Task: estimate the PBEsol result for defect chalcopyrite zinc gallium selenide (space group No. 82).
Answer: lowest optical phonon at the zone centre (negative if imaginary) 77.96 cm⁻¹, mean lattice thermal conductivity at 300 K 6.844 W/(m K), lattice thermal conductivity across the c axis at 300 K 6.228 W/(m K), lattice thermal conductivity along the c axis at 300 K 8.076 W/(m K) and mean lattice thermal conductivity at 300 K with a single isotope of each element 7.042 W/(m K)

Q: What does r2SCAN give for antiperovskite Sc3InN (space group No. 221) (under uniaxial strain of -3.6% in the [110] direction, other dimensions fixed)?
A: The lowest optical phonon at the zone centre (negative if imaginary) is 155.1 cm⁻¹.

Task: estimate the r2SCAN0+SOC result for Al5P2As2Sb (space group Imm2).
Answer: calculated smallest direct gap 2.092 eV

Task: estimate the PBEsol result for Ga6PAs4Sb (space group No. 156).
Answer: calculated band gap 0.00 eV

Task: estimate the PBEsol result for PbZnSeTe (space group No. 156).
Answer: volume 31.7 Å³/atom

Q: What does r2SCAN give for AgCuCdSiSe4 (space group I-4) (+3.6% uniaxial strain along [110])?
A: The lowest optical phonon at the zone centre (negative if imaginary) is 32.64 cm⁻¹.

Task: estimate the AM05 result for ScTiCu4ZnAl (space group No. 123).
Answer: density of states within about 0.2 eV of the Fermi level 0.368 states/eV per atom

Q: What does HSE06+D3(BJ) give for ordered In0.25Al0.75Te (space group No. 186) (remark: without LO-TO splitting)?
A: The highest zone-center phonon frequency is 453 cm-1.

Task: estimate the PBEsol result for Ba6NaCd2In3 intermetallic (space group No. 71) (under biaxial strain of +1% in the (010) plane) (remark: without LO-TO splitting).
Answer: highest zone-center phonon frequency 129 cm-1

Task: estimate the r2SCAN result for CaO (calcium oxide) (space group No. 194) (under biaxial strain of +0.75% in the (0001) plane).
Answer: energy relative to the unstrained cell 1.333 meV/atom and mean in-plane stress, positive in tension 2.044 GPa

Task: estimate the PBEsol result for CsCl-type VRu (ε_[111] = +1.5%, uniaxial).
Answer: volume 13.2 Å³/atom
Measurements on unstrained VRu (Pm-3m) find a volume of 13.50 Å³/atom (diffraction).

Q: What does HSE06 give for MnCoPtNi intermetallic (space group No. 47) (remark: without LO-TO splitting)?
A: The highest zone-center phonon frequency is 253 cm-1.

Task: estimate the PET-OMAD-S (machine-learned potential) result for calcium indium telluride (CaIn2Te4) (space group No. 66).
Answer: formation energy -0.65 eV/atom

Q: What does r2SCAN give for CdPbGeO4 (space group No. 26) (+1.6% (100) biaxial strain, out-of-plane dimension fixed)?
A: The mean distance to the nearest neighbour is 2.104 Å, the shortest distance from Ge to its first shell of neighbours is 1.902 Å and the longest distance from Ge to its first shell of neighbours is 2.016 Å.

Task: estimate the PBEsol result for TaRh intermetallic (space group No. 62) (remark: without LO-TO splitting).
Answer: highest zone-center phonon frequency 217 cm-1

Q: What does PET-OMat-S (machine-learned potential) give for NbWAsP (space group No. 44)?
A: The bulk modulus is 188 GPa.